Simulation summary

1. orthorhombic chromium arsenate (CrAsO4) (Cmmm, orthorhombic): r2SCAN+U+rVV10 formation energy -1.83 eV atom⁻¹ [measured: CrAsO4 (phase not stated): formation enthalpy -1062.1 kJ/mol (298.15 K)]
2. orthorhombic lithium titanyl arsenate (LiTiO(AsO4)) (Aem2, orthorhombic): DFT (r2SCAN) formation energy -2.29 eV atom⁻¹
3. tetragonal MgFeO2 (I4_1/amd, tetragonal), transition: Néel: r2SCAN+U fit to orders θCW (fit to energies of magnetic configurations) -69 K
4. tetragonal RbCdIn2P3 (P4_2/mmc, tetragonal): an optimally tuned hybrid with spin-orbit coupling theoretical bandgap energy 0.78 eV
5. orthorhombic V2O(PO4) (Fddd, orthorhombic): DFT (PBE) mass density 3.89 g cm⁻³, energy above the convex hull of competing phases 33 meV per atom, cohesive energy per atom 5.89 eV atom⁻¹, density of states at the Fermi level 0.71 per eV per atom
6. trigonal lithium hexahydroxoplatinate(IV) (Li2Pt(OH)6) (P-31m, trigonal): r2SCAN+rVV10 net spin moment 0.00 μB per atom
7. anatase (titanium dioxide): r2SCAN+U volume per atom 11.5 A^3/atom [measured: volume 12.01 Å³/atom (diffraction)]
8. SrO2 (I4/mmm): hybrid DFT (HSE06) theoretical direct gap Eg^dir 4.68 eV